Calculated properties

The (10-11) surface of NiAl in P6/mmm (4.8 Å film) was studied in LDA, where its density of states within about 0.2 eV of the Fermi level equals 0.641 states/eV per atom. Within PBEsol, BaPd2As2 in P2/m is found to have a density of states within about 0.4 eV of the Fermi level of 0.444 states/eV per atom. The (010) surface of TiTaAl4 in Amm2 (5.9 Å film) was studied in PBEsol (remark: doubtful: it includes the strain energy of another functional's geometry), where its surface energy equals 2.07 J/m². MgCd2Hg3O6 in Cm was studied in SevenNet-l3i5 (machine-learned potential), where its formation energy equals -0.84 eV per atom. Within LDA, a 2D sheet of InGaSe2 in P-3m1 (1 layer) (remark: doubtful) is found to have an ionization energy of 6.26 eV. The (100) surface of LaIrSi3 in I4mm (6.4 Å film) was studied in PBEsol, where its surface energy equals 1.44 J/m². Sc3Hf2ZrFeTe2 in Amm2 was studied in PBEsol (remark: doubtful: it includes the strain energy of another functional's geometry), where its formation energy equals -0.62 eV per atom. The (100) surface of YSc2InN4 in I-4m2 (9.2 Å film) was studied in PBEsol, where its electron affinity equals 2.78 eV. Within PBE, cubic perovskite CsHgF3 is found to have a lattice constant a of 4.672 Å. When it is measured, a = 4.57 Å. Al4P3N in P-43m was studied in PBE, where its bulk modulus equals 96 GPa. Within PBEsol, the (001) face of FeTi2S2Se2 in C2/m (10.5 Å film) (remark: doubtful) is found to have a work function of 4.82 eV. Within PBE+D3, the (0001) surface of beta-Ge3N4 in P63/m (6.2 Å film) is found to have an ionization energy of 6.21 eV. A neutral V(Al) center (site 1 of 3) in hafnium trialuminide in C2/m (32-atom cell, Al-rich) was studied in PBEsol, where its formation energy equals 1.74 eV. Zr substituting for Ti (site 2 of 3) in TaTi3Si3Ge in Pmm2 (under -1.2% of biaxial strain in the (001) plane (on the ordered crystal's own axes), 16.7% Zr) was studied in PBE, where its density of states within about 0.4 eV of the Fermi level equals 0.560 states/eV per atom. Within PBEsol, ordered chalcopyrite zinc tin diphosphide is found to have a lattice constant a of 5.623 Å, a lattice constant c of 11.28 Å, a density of 4.581 g/cm³, a mean distance to the nearest neighbour of 2.401 Å and a shortest distance between two atoms of 2.362 Å. When it is measured, a = 5.65, c = 11.3 Å (chalcopyrite, 298 K) and the density is 4.53 g/cm³ (chalcopyrite, from lattice constants). Within PBEsol, the (010) face of TiPdSi2 in P21/m (5.3 Å film) is found to have a mean distance to the nearest neighbour of 2.429 Å, a distance between the film's outermost nuclei of 3.979 Å and a shortest distance between two atoms of 2.370 Å.